DFT results

Formula  Space group  Case  Theory  Remark  Result  measured
orthorhombic VS<sub>3</sub>  Cmcm  -  r²SCAN  not the ground state; doubtful: a missing or small moment may come from starting with too little spin, or none  density of states N(E) averaged over approximately E<sub>F</sub> ± 0.2 eV 0.498 states/eV per atom  -
tetragonal Sn<sub>3</sub>NiSr  I4mm  -  WC  -  density of states N(E) averaged over approximately E<sub>F</sub> ± 0.2 eV 0.355 states/eV per atom  -
orthorhombic Ni<sub>4</sub>PtFe<sub>3</sub>  Pmmm  -  EAM (force field)  -  isotropic shear modulus μ (Hill approximation) 57.16 GPa; Young's modulus (Voigt–Reuss–Hill average) 153.7 GPa; Voigt-Reuss-Hill Poisson ratio ν<sub>VRH</sub> 0.344; v<sub>L</sub> (polycrystal) 4.686 km/s; transverse acoustic velocity v<sub>T</sub> in polycrystalline form 2.285 km/s; Θ<sub>D</sub> (elastic) 340.3 K  -
trigonal BiPbAu  P3m1  -  LDA  -  density of states N(E) averaged over approximately E<sub>F</sub> ± 0.2 eV 0.441 states/eV per atom; ⟨v<sub>F</sub>⟩ 8.646 10⁵ m/s  -
monoclinic AlIn<sub>3</sub>P<sub>2</sub>Sb<sub>2</sub>  Pm  -  MS1  doubtful: it includes the strain energy of another functional's geometry  enthalpy of formation -0.17 eV atom⁻¹  -
Heusler FeCo2Ge  Fm-3m  -1% biaxial strain in the (001) plane  GGA-PBEsol  doubtful: the average over energy may be far from the value at the Fermi level itself, and can even change the other way  density of states N(E) averaged over approximately E<sub>F</sub> ± 0.2 eV 1.157 states/eV per atom  -
monoclinic AuNaCaGeS<sub>4</sub>  C2  -  GGA-PBEsol  -  harmonic mean of the directional hole effective masses 0.891 m_e  -
orthorhombic Ga<sub>2</sub>GeO<sub>5</sub>  Pnnm  at 20 GPa  HSE06  -  calculated band gap E<sub>g</sub> 5.05 eV  -
rhombohedral NiPt<sub>4</sub>Ti<sub>5</sub>Ge<sub>5</sub>  R3m  at 6 GPa  GGA-PBEsol  -  volume 16.2 Å3/atom  -
Heusler AlCo<sub>2</sub>Ta  -  -  LDA  -  density of states N(E) averaged over approximately E<sub>F</sub> ± 0.2 eV 0.891 states/eV per atom; ⟨v<sub>F</sub>⟩ 2.308 10⁵ m/s; spin polarization ratio near the Fermi energy -6.12 %; highest spin moment of any atom 0.643 μ_B  ordered moment = 0.75 μB (for Co)
orthorhombic Co<sub>2</sub>Ru<sub>3</sub>Mn  Amm2  -  GGA-PBEsol  -  volumetric mass density 11.18 g/cm³; average nearest-neighbour interatomic distance 2.502 Å; cell parameter a 4.069 Å; b 2.602 Å; c 13.36 Å; average distance from the Ru site to its 8 nearest neighbors 2.535 Å  -
anorpiment (As2S3)  P-1  at 1 GPa  rev-vdW-DF2  -  effective mass of electrons 0.55 m_e  -
rhombohedral BeCdSSe  R3m  -  HSE06  -  volumetric mass density 4.576 g/cm³; average nearest-neighbour interatomic distance 2.279 Å; cell parameter a 3.864 Å; c 39.15 Å; average distance from the Be site to its 4 nearest neighbors 2.260 Å  -
pyrite-type GeN2  Pa-3  -  r2SCANh  -  strong-absorption onset (α = 10 μm⁻¹) 4.746 eV; power reflection coefficient at 589 nm 18.34 %; refractive index at a wavelength of 589 nm 2.498; extinction coefficient at 589 nm 0.000; refractive index at a wavelength of 193 nm 3.247; extinction coefficient at 193 nm 0.537  -
Sc3Ni2Cu  P-3m1  -1.6% biaxial strain in the (0001) plane  r²SCAN  -  volume 15.7 Å3/atom  -
monoclinic SnIn<sub>2</sub>Pd<sub>3</sub>Cu<sub>3</sub>Sb  Pm  -  r²SCAN  -  density of states N(E) averaged over approximately E<sub>F</sub> ± 0.2 eV 0.272 states/eV per atom  -
tetragonal W<sub>2</sub>Cr<sub>5</sub>  I4/mmm  -  WC  -  calculated band gap E<sub>g</sub> 0.00 eV  -
CeLi2In  P4/mmm  P4/mmm order with 67% unlike pairs  MS-PBEl  -  net spin moment 0.34 μB/atom  -
trigonal Cd<sub>2</sub>SeTe  P3m1  +3% shear strain between [0001] and [11-20]  Stillinger-Weber (force field)  -  E<sub>strained</sub> − E<sub>unstrained</sub> 1.945 meV per atom; τ<sub>shear</sub> 0.671 GPa  -
orthorhombic Pt<sub>3</sub>Se  Cmcm  at 8 GPa  r²SCAN  -  volume 16.1 Å3/atom  -
Co2IrMoO8  C2/m  -  PBE+U  -  cell parameter a 9.705 Å; b 8.696 Å; c 7.952 Å; conventional unit-cell parameter β 115.1 °  -
tetragonal InAu<sub>5</sub>  P4/mmm  -  GGA-PBEsol  without LO-TO splitting  highest Γ-point phonon frequency 147 1/cm  -
Hf2ZrGeO8  C2/m  -  GGA-PBEsol  -  enthalpy of formation -3.09 eV atom⁻¹  -
monoclinic CuKRbP  P2<sub>1</sub>/m  -  SevenNet-l3i5 (machine-learned potential)  -  enthalpy of formation -0.33 eV atom⁻¹  -
tetragonal MnLaBaO<sub>4</sub>  I4mm  -  GGA-PBEsol  -  volume 13.9 Å3/atom  -
monoclinic Ti<sub>3</sub>TaP<sub>4</sub>  C2  at 16 GPa  r²SCAN  -  volume 14.3 Å3/atom  -
RbKAuP  P21/m  -  GGA-PBEsol  -  volume 28.8 Å3/atom  -
orthorhombic GaInN<sub>2</sub>  Pmc2<sub>1</sub>  -  GGA-PBEsol  -  v<sub>L</sub> (polycrystal) 6.240 km/s; transverse acoustic velocity v<sub>T</sub> in polycrystalline form 3.359 km/s; Θ<sub>D</sub> (elastic) 471.3 K  -
triclinic C<sub>3</sub>H<sub>5</sub>NTe<sub>2</sub>  P-1  at 2 GPa  HSE06+D3  -  longest center-to-vertex distance in the C coordination polyhedron 1.303 Å; dilatation ΔV/V -16.09 %  -
IrNi5  C2/m  -  GGA-PBEsol  doubtful  net spin moment 0.62 μB/atom  -
hexagonal AuYO<sub>2</sub>  P6<sub>3</sub>/mmc  +1.5% uniaxial strain along [11-20]  GGA-PBEsol  -  effective mass of electrons 0.42 m_e  -
trigonal VZrNbS<sub>6</sub>  P3m1  -  GGA-PBEsol  -  density of states N(E) averaged over approximately E<sub>F</sub> ± 0.2 eV 0.430 states/eV per atom; spin polarization ratio near the Fermi energy 34.51 %; highest spin moment of any atom 1.335 μ_B  -